Computed values

Crystal  Symmetry  System  Functional  Remark  Result  measured
HfTiAl6  P-6m2  -  r2SCAN+D3(BJ)  -  volume 16.0 Å³ per atom  -
Cu2 V3  I4/mmm, no. 139  -  DFT (PBEsol)  without LO-TO splitting  top optical phonon 318 cm⁻¹  -
In3P2As  P3m1  -  DFT (PBEsol)  -  volume 26.3 Å³ per atom  -
YCuIn  P63/mmc  -  r2SCAN meta-GGA  without LO-TO splitting  top optical phonon 190 cm⁻¹  -
4H-zinc sulfide  -  -2% [11-20] uniaxial strain  r2SCAN meta-GGA  -  volume 19.4 Å³ per atom  unstrained ZnS (4-layer polytype, P63mc): volume 19.81 Å³/atom (diffraction)
Be3 Cd1 Se4  P-43m, no. 215  -  PET-OMat-S+D3(BJ) (machine-learned potential)  -  volume 19.4 Å³ per atom  -
Cr3 Rb3 S4 Se2  P1, no. 1  -  r2SCAN meta-GGA  -  energy of formation -1.17 eV per atom  -
BeCdSSe  Pmm2  -  r2SCAN meta-GGA  -  energy of formation -0.83 eV per atom  -